First-principles data

Task: estimate the HSE12s result for In2AlGaSe4 (P1).
Answer: computed band gap 0.61 eV

Q: What does SevenNet-0 (machine-learned potential) give for a neutral missing Mn atom (VMn) in MnCo4In (F-43m) (24-atom host supercell, chemical potentials taken from the elemental phases)?
A: The formation energy E_f is 1.25 eV.

Q: What does SCAN+rVV10 give for a (110)-oriented YSc4Hf surface (Amm2) (8.3 Å slab)?
A: The E_vac − EF is 3.30 eV.

Task: estimate the GGA-PBEsol result for a (11-20)-oriented RbLiRuF6 surface (P312) (7.9 Å slab).
Answer: net magnetization 0.37 μB/atom

Q: What does SG4 give for TiS (P-6m2)?
A: The DOS within ~0.4 eV of EF is 0.337 states/eV per atom.

Q: What does GGA-PBEsol give for Ga on the Si site (GaSi) in Ta2Co3Si (P63/mmc) (substituted fraction x = 1/6)?
A: The DOS within ~0.4 eV of EF is 1.020 states/eV per atom.

Q: What does DFT-LDA give for a free-standing 2D crystal of PdTaF6 (C2/m) (layer number N = 1)?
A: The E_vac − EF is 6.62 eV.

In experiments on bulk TiH2 (Fm-3m), the band gap is 0 eV (metallic, no gap).
Q: What does DFT-LDA give for a (111)-oriented delta-TiH2 surface (7.6 Å slab)?
A: The computed band gap is 0.00 eV.

Task: estimate the GGA-PBEsol result for InCdTiCl6 (P312).
Answer: volume per atom 27.7 Å^3/atom

Q: What does r2SCAN+D3(BJ) give for Si substituting for Se (site 4 of 4) in 4H-NbSe2 (P-6m2) (12.5% Si)?
A: The DOS within ~0.4 eV of EF is 0.609 states/eV per atom.

Q: What does GGA-PBEsol give for a neutral missing In atom (VIn) (site 4 of 4) in In4Al4PAs7 (R3m) (48-atom host supercell, chemical potentials taken from the elemental phases) (remark: doubtful)?
A: The formation energy E_f is 2.84 eV.

Task: estimate the r2SCAN+D3(BJ) result for a sheet of TaCoTe2 (P21/c) (2 layers).
Answer: DOS within ~0.2 eV of EF 0.454 states/eV per atom

Task: estimate the HSE result for N on the P site (NP) (site 3 of 3) in In5AlP3As3 (P1) (substituted fraction x = 1/6).
Answer: computed largest spacing between adjacent energy levels near the Fermi level 0.487 eV and computed E_gap (HOMO-LUMO) 0.487 eV

Q: What does rev-vdW-DF2 give for a (100)-oriented SrCa2Zn2 surface (Cmmm) (4.4 Å slab)?
A: The DOS within ~0.2 eV of EF is 0.847 states/eV per atom.

Q: What does r²SCAN give for the neutral P self-interstitial (P_i) in InGaAlP3 (P1) (24 atoms/cell) (remark: doubtful: the moment doesn't fit the electron count, so bands are partly filled on this k-mesh)?
A: The total magnetization of the cell is 0.777 μ_B and the maximum atom-resolved spin moment is 0.146 μ_B.

Q: What does DFT-LDA give for a (010)-oriented Ru2CuAl3 surface (Cmmm) (18.7 Å slab)?
A: The computed band gap is 0.00 eV.